First-principles data

GGA-PBEsol gives the (11-20) facet of ordered GeTe$_{0.5}$Se$_{0.5}$ [R3m, No. 160] (film 10.1 angstroms in thickness) a theoretical band gap of 0.5 eV.
PBE+D3(BJ) gives an ultrathin sheet of In6SSe4Te [Cm, No. 8] (layer count 2) (remark: doubtful) an EA of 4.4 eV.
r²SCAN predicts that the (010) facet of Mg$_2$ZnSi$_3$N$_6$ [Cm, No. 8] (film 9.2 angstroms in thickness) has a surface energy of 1.2 J m-2.
r²SCAN+D3(BJ)-ATM gives Ga substituting for Zn in Zn$_4$SnSiO$_8$ [I-4, No. 82] (1 out of 8) (remark: doubtful: it includes the strain energy of another functional's geometry) a substitutional energy of 0.4 eV.
MACE-MPA-0+D3(BJ) (machine-learned potential) gives MgSc$_4$In$_2$HfO$_{12}$ [C2, No. 5] a volume of 14 Å^3/atom.
HSE gives the (11-20) facet of ordered HgS$_{0.5}$Se$_{0.5}$ [P3m1, No. 156] (film 8.5 angstroms in thickness) an EA of 4.5 eV.
SevenNet-l3i5 (machine-learned potential) predicts that the (001) facet of YIn$_2$N$_3$ [Immm, No. 71] (film 19.9 angstroms in thickness) has a surface energy of 1.6 J m-2.
GGA-PBE predicts that the (10-10) facet of delafossite CuInO$_2$ (film 5.8 angstroms in thickness) has a ⟨d$_{NN}$⟩ of 1.879 Å, a film thickness t from the outermost nuclear positions of 5.463 Å and a shortest interatomic distance of 1.742 Å.
MACE-MPA-0 (machine-learned potential) gives the (100) facet of YRu$_2$P$_2$ [I4/mmm, No. 139] (film 4.0 angstroms in thickness) a surface energy of 1.7 J m-2.
GGA-PBEsol predicts that the (0001) facet of InGaO$_3$ [R-3, No. 148] (film 19.1 angstroms in thickness) has a valence band maximum below the vacuum level of 6.2 eV.
HSE predicts that the (001) facet of PtSnS [P2$_1$3, No. 198] (film 6.1 angstroms in thickness) has a valence band maximum below the vacuum level of 5.8 eV.
HSE06@PBE predicts that the (11-20) facet of ordered Cd$_{0.5}$Zn$_{0.5}$Se [R3m, No. 160] (film 6.2 angstroms in thickness) has a theoretical minimum direct band gap of 2.544 eV. When bulk Cd0.5Zn0.5Se (alloy, F-43m) is measured, the band gap is 2.1 eV (experimental value quoted from Adachi's 2009 compilation).
GGA-PBE gives a two-dimensional structure of BiSb$_3$Te$_6$ a ⟨d$_{NN}$⟩ of 2.954 Å, a z$_{max}$ − z$_{min}$ of the atomic positions of 6.519 Å, a cell parameter a of 4.324 Å, a unit cell dimension b of 10.83 Å, an avg. distance from Sb to its 3 NNs of 2.979 Å and an avg. distance from Bi to its 3 NNs of 2.992 Å.
GGA-PBEsol gives Sn$_4$S$_3$Se$_3$Te$_2$ [Pm, No. 6] an avg. distance from Sn to its 6 NNs of 2.729 Å.
rSCAN predicts that InGaS$_3$ [R3c, No. 161] has a volume of 20 Å^3/atom.
GGA-PBE gives the (010) surface of orthorhombic BaI2 [Pnma] (10.9 Å film) a ⟨d$_{NN}$⟩ of 3.485 Å, a film thickness t from the outermost nuclear positions of 11.24 Å and a shortest interatomic distance of 3.484 Å.
GGA-PBEsol gives the (001) surface of Ti3Sn [Cmcm] (4.7 Å film) a WF of 4.3 eV.
PBE+D3(BJ) predicts that a two-dimensional structure of AgAlCl$_4$ [C2/m, No. 12] (2L) has a cleavage energy E$_{cl}$ of 0.2 J m-2.
GGA-PBE gives the (010) facet of Sn$_2$Sb$_2$SeTe$_4$ [Cm, No. 8] (film 6.1 angstroms in thickness) (remark: doubtful: it includes the strain energy of another functional's geometry) a surface energy of 0.1 J m-2.
rSCAN predicts that C [Fd-3m, No. 227] has a G$_H$ of 552.6 GPa, a Hill-averaged Young's modulus of 1180 GPa, a stiffness matrix element C11 of 1120 GPa, a stiffness matrix element C12 of 122.8 GPa, a stiffness matrix element C44 of 591.9 GPa and an isotropic Poisson ratio (VRH) of 0.068. In the lab, C (Fd-3m) shows a shear modulus of 532.6 GPa (diamond, single crystal, GHz-ultrasonic interferometry), a Young's modulus of 1200 GPa (diamond, 298 K), a C11 of 1079 GPa (single crystal, 300 K), a C12 of 124 GPa (diamond, single crystal, 298 K, adiabatic), a C44 of 576 GPa (cubic, single crystal) and a Poisson's ratio of 0.07 (diamond, indenter).
HSE03 predicts that a two-dimensional structure of Sc$_2$Ge$_2$S$_5$ [P-3m1, No. 164] (number of layers: 1) has a theoretical band gap of 1.4 eV.
GGA-PBEsol gives a neutral Si-on-Ge antisite in GeSi7 [R3] (32-atom cell, Si-rich) an E$_f$ of 1.0 eV.
GGA-PBE gives the (11-20) facet of nickeline (NiAs) (film 7.3 angstroms in thickness) a surface energy of 0.9 J m-2.
GGA-PBEsol gives a (11-20)-oriented film of MoC (slab thickness of about 7 Å) a cell parameter a of 2.805 Å, a unit cell dimension b of 5.003 Å, a ⟨d$_{NN}$⟩ of 2.101 Å and a z$_{max}$ − z$_{min}$ of the atomic positions of 5.601 Å.
r²SCAN gives the (010) surface of TaNbAsP [Pc] (14.3 Å film) a ⟨d$_{NN}$⟩ of 2.521 Å, a film thickness t from the outermost nuclear positions of 13.66 Å and a shortest interatomic distance of 2.373 Å.
GGA-PBE gives a (010)-oriented film of TaWMo (thickness t ≈ 14 Å (ordered-cell indices), Ti substitution at the outermost Mo sites) a DOS within ~0.2 eV of E$_F$ of 1.119 states/eV per atom.
HSE06@PBE predicts that the (11-20) facet of w-BN [P6$_3$mc, No. 186] (film 3.8 angstroms in thickness) has an EA of 3.5 eV. As measured, BN (cubic, F-43m) has an electron affinity of -0.3 eV.
r²SCAN predicts that the (001) surface of rock-salt CaS [Fm-3m] (8.5 Å film) (remark: doubtful: it includes the strain energy of another functional's geometry) has a surface energy of 0.5 J m-2.
GGA-PBE predicts that Ta$_3$Mn$_3$Sb$_2$ [Pmm2, No. 25] has a DOS within ~0.4 eV of E$_F$ of 0.752 states/eV per atom, a spin polarization near E$_F$ of 15.14 % and a maximum atom-resolved spin moment of 2.381 μB.
r²SCAN predicts that TaW [Cmme] has a cell parameter a of 3.227 Å, a unit cell dimension b of 4.621 Å, a lattice parameter c of 9.068 Å, a mass density of 17.92 g/cm^3, a ⟨d$_{NN}$⟩ of 2.741 Å and a shortest interatomic distance of 2.701 Å.
GGA-PBEsol predicts that the (100) facet of TiNiGe$_2$ [Pmn2$_1$, No. 31] (film 3.9 angstroms in thickness) has a ⟨d$_{NN}$⟩ of 2.436 Å, a film thickness t from the outermost nuclear positions of 2.802 Å and a shortest interatomic distance of 2.400 Å.
GGA-PBEsol predicts that a neutral vacancy on the Al sublattice (next to 1 P and 3 Sb) in ordered AlP$_{0.5}$Sb$_{0.5}$ [P3m1, No. 156] (36-atom supercell) has a theoretical gap between the highest occupied and lowest unoccupied levels of 0.000 eV.